HSE06 gives Ga3Al5P7As [R3m] (ε_biax = +1.5% in the (0001) plane) a unit-cell parameter a of 3.939 Å, a lattice parameter c of 75.58 Å, a mass density of 3.118 g/cc, a ⟨d_NN⟩ of 2.376 Å, a min. Ga–1NN distance of 2.373 Å and a longest Ga–X distance (X = first-shell neighbor) of 2.399 Å.
r2SCAN predicts that Mg3Zn3S5Se [P1] has a unit-cell parameter a of 6.829 Å, a b of 6.848 Å, a lattice parameter c of 7.500 Å, a mass density of 3.259 g/cc and a ⟨d_NN⟩ of 2.373 Å.
HSE06+D3 predicts that C4H10 [P21/c] (-3.6% biaxial strain in the (001) plane) (remark: doubtful: two programs disagree under rVV10) has a unit-cell parameter a of 5.426 Å, a b of 4.933 Å and a lattice parameter c of 7.918 Å. In experiments on C4H10 (P21/c), a = 5.708, b = 5.174, c = 7.87 Å (65 K, neutron powder diffraction, on the paper's own axes).
r2SCAN+D3(BJ) predicts that NbVI6 [P-31m] has a unit-cell parameter a of 7.147 Å, a lattice parameter c of 6.519 Å, a mass density of 5.214 g/cc and a ⟨d_NN⟩ of 2.800 Å.
HSE06 gives Nb2Co2SiGe [P-4m2] (ε_[001] = -1.2%, uniaxial) a unit-cell parameter a of 3.972 Å, a lattice parameter c of 5.533 Å, a mass density of 7.692 g/cc, a ⟨d_NN⟩ of 2.415 Å, a min. Co–1NN distance of 2.405 Å and a longest Co–X distance (X = first-shell neighbor) of 2.435 Å.
r2SCAN predicts that indium gallium aluminum arsenide (InGaAlAs3) [P3m1] has a unit-cell parameter a of 4.113 Å, a lattice parameter c of 10.09 Å, a mass density of 4.898 g/cc and a ⟨d_NN⟩ of 2.480 Å.
PBEsol predicts that MnCoGa [I4mm] has a unit-cell parameter a of 2.959 Å, a lattice parameter c of 8.284 Å, a mass density of 8.404 g/cc and a ⟨d_NN⟩ of 2.476 Å.
r2SCAN predicts that Ta2Mn [I4/mmm] has a unit-cell parameter a of 3.090 Å, a lattice parameter c of 9.739 Å, a mass density of 14.89 g/cc and a ⟨d_NN⟩ of 2.654 Å.